Simulation summary

Zn4S2SeTe in #156 (uniaxial strain ∥ [0001]: +2%, transverse dimensions constant) was studied in DFT (r2SCAN), where its calculated band gap equals 0.63 eV. AuAlBrI3 in #1 was studied in r²SCAN+D3(BJ) (remark: doubtful: this method may have relaxed the cell to another structure than the given one), where its reciprocal of the direction-averaged inverse hole effective mass equals 0.970 m₀. Fe2Ni9Si in #123 was studied in BEEF-vdW, where its volume per atom equals 11.2 Å³ per atom. Within hybrid DFT (HSE06), ScB3N4 in #215 is found to have a crystallographic density Dx of 3.586 g/cm^3, a mean NN distance of 1.688 angstrom, a unit cell dimension a of 3.953 angstrom and a mean B-site bond distance (CN = 4) of 1.655 angstrom. Within HSE06+D3, β-TeO2 in #61 (8 GPa) is found to have a calculated direct band gap of 3.345 eV. When TeO2 (Pbca) at ambient pressure is measured, the optical gap is 3.7 eV (optical absorption). Within SevenNet-l3i5 (machine-learned potential), Zr3VIn2C2 in #156 is found to have an elastic modulus C44 of 38.33 GPa, a Poisson's ratio (Voigt–Reuss–Hill average) of 0.319, a longitudinal wave velocity of the polycrystalline aggregate of 5.002 km s⁻¹, a polycrystalline transverse sound velocity of 2.581 km s⁻¹ and an elastic-constant Debye temperature TD of 332.8 K. Zn2SnGeAs4 in #5 was studied in DFT (r2SCAN), where its volume per atom equals 23.9 Å³ per atom. Within hybrid DFT (HSE06), Na4GaBr5 in #12 (at the lattice parameters of Na4GaI5) is found to have a mean NN distance of 3.185 angstrom and a mean Br-site bond distance (CN = 6) of 3.263 angstrom. Within DFT (LDA), CrNi3Se2S2 in Cmm2 is found to have a calculated band gap of 0.00 eV. Ba4AsS3 in #221 ((111)-plane biaxial strain: +2.4%) was studied in PET-MAD-S 1.6 (machine-learned potential), where its volume per atom equals 35.1 Å³ per atom. Within HSE06+D3(BJ), C20H10N4O2 in #2 (3 GPa) is found to have a calculated band gap of 1.71 eV. ZrTeSe4 in #12 ((100)-plane biaxial strain: +3%) was studied in HSE06+D3, where its calculated band gap equals 0.94 eV. Within DFT-PBEsol, Sr2ZrNbO6 in #225 is found to have a density of states within about 0.2 eV of the Fermi energy of 0.202 states/eV per atom. γ''-NbNi3 in I4/mmm (+1.5% biaxial strain in the (001) plane) was studied in TM, where its density of states within about 0.2 eV of the Fermi energy equals 0.439 states/eV per atom and its average vF equals 3.898 10⁵ m/s. Within DFT (LDA), YSn3 in #63 (2 GPa) is found to have a density of states within about 0.2 eV of the Fermi energy of 0.364 states/eV per atom. Within PET-MAD-S 1.6 (machine-learned potential), Ti10Zn8InGa in #139 is found to have a bulk modulus K of 104 GPa.